crystal	space group	measured	theory	calculated band gap [eV]
Zn₂SiO₄-II	-	Zn2SiO4 (willemite, R-3): band gap = 5.4 eV	evGW0	6.1
MgGeO3 perovskite	Pnma	MgGeO3 (Pbca): optical gap = 5.68 eV (polycrystal, 295 K, diffuse reflectance)	HSE06 hybrid DFT	4.9